DFT results

formula  symmetry  theory  volume [Å³ per atom]  expt.
AlB2-type hafnium diboride  -  LDA  9.5  volume = 9.90 Å³/atom (diffraction)
potassium hexaboride  Pm-3m, #221  optB88-vdW  10.7  -